Calculated properties

crystal, symmetry, system, experimental value, functional, calculated Eg [eV]
InAuNiSn, P3m1, -0.75% biaxial strain in the (11-20) plane, -, HSEsol+SOC, 0.00
ordered Zr₀.₅Ti₀.₅TaSi, I4mm, -, -, TM, 0.00
W₂S₅O, C2/m, -, -, r2SCAN, 0.00
zinc blende MgTe, -, -2% biaxial strain in the (111) plane, unstrained MgTe (F-43m): band gap = 3.5 eV (quoted in the Experimental column of Table 1), LDA, 2.20
ordered Cd₀.₁₂₅Zn₀.₈₇₅S₀.₈₇₅Se₀.₁₂₅, P3m1, -, -, HSE06, 1.84
Sc2GeSe, P63/mmc, on the lattice of Sc2GeTe, -, HSE06, 0.00
wurtzite-derived BeSiN₂, -, -, -, HSE06, 6.49
GaAl₂P₂As, I4̄m2, +3% uniaxial strain along [110], -, r2SCAN, 1.73